Computed values

Measurements on unstrained FeO (Fm-3m) find a volume of 10.12 Å³/atom (298 K, diffraction). MACE-MPA-0 (machine-learned potential) gives wüstite (ferrous oxide) (ε_biax = +2.4% in the (111) plane) an average volume per atom of 11.3 A^3/atom.
PBE gives CdZnSSe (space group P3m1) (+1% biaxial strain in the (0001) plane, other dimensions held) a lowest Γ-point phonon frequency excluding acoustic modes (imaginary reported as negative) of 46.61 cm-1.
r2SCAN predicts that SnGeSi2O8 (space group Immm) (+1% uniaxial strain parallel to [100]) has a distance from Ge to its farthest first-shell neighbor of 1.992 Å and a mean strain normal to the load axis of -0.310 %.
PBEsol predicts that NiPt (space group P-6m2) (+1.2% uniaxial strain parallel to [0001]) has a unit-cell parameter a of 2.673 Å, a lattice parameter c of 4.235 Å, a ρ of 16.08 g/cm3, a mean NN distance of 2.620 Å, a smallest first-neighbour distance of platinum of 2.620 Å and a distance from Pt to its farthest first-shell neighbor of 2.673 Å.